Simulation summary

When MoZrN$_{2}$ (space group No. 58) is calculated with WC, the density of states N(E) averaged over approximately E$_{F}$ ± 0.2 eV is 0.461 states/eV per atom.
When ZrTaN2 (space group P-6) is calculated with GGA-PBEsol, the calculated E$_{gap}$ is 0.0 eV.
When Zr5VN6 (space group C2/m) is calculated with optB88-vdW, the calculated E$_{gap}$ is 0.0 eV.
We ran PBE+D3 on AgLiCl$_{2}$ (space group No. 166) and found that its average volume per atom is 19 Å³ per atom.
We ran PBE+D3(BJ) on SnReS$_{2}$Te$_{2}$ (space group No. 187) and found that its average volume per atom is 23 Å³ per atom.
We ran HSE06@PBE on ZnGeO$_{3}$ (zinc metagermanate) (space group No. 161) (in the ZnSnO$_{3}$ lattice) and found that its calculated smallest valence-to-conduction band gap at the same k-point is 1.792 eV.
When AlN (aluminum nitride) (space group No. 225) is calculated with B3LYP, the calculated smallest valence-to-conduction band gap at the same k-point is 7.456 eV. Experimentally, AlN (F-43m) has a smallest direct gap of 5.93 eV (film, spectroscopic ellipsometry).
We ran GGA-PBEsol on BaAgAs (space group No. 194) (biaxial ε$_{∥}$ = -3%, (10$\bar{1}$0) plane) and found that its strain energy E$_{s}$ is 16.74 meV atom⁻¹ and its mean in-plane stress (negative in compression) is -3.479 GPa.
When TlGaSSe (space group P3m1) is calculated with GW (G0W0 from PBE) (remark: doubtful: the step to a band edge, which was taken from another method's bands, may not hold here), the calculated E$_{gap}$ is 0.4 eV.
We ran GGA-PBE on BaHfGe$_{2}$Cl (space group No. 9) (+1.2% [100] uniaxial strain) and found that its density of states N(E) averaged over approximately E$_{F}$ ± 0.2 eV is 0.375 states/eV per atom, its strain energy E$_{s}$ is 0.484 meV atom⁻¹ and its uniaxial stress σ (positive in tension) is 0.547 GPa.
We ran MS2 on Ag (silver) (space group No. 166) and found that its density of states N(E) averaged over approximately E$_{F}$ ± 0.2 eV is 0.278 states/eV per atom and its mean Fermi speed is 12.98 10⁵ m/s.
We ran GGA-PBE on CdZnNb$_{2}$S$_{7}$ (space group No. 5) and found that its formation enthalpy is -0.7 eV per atom.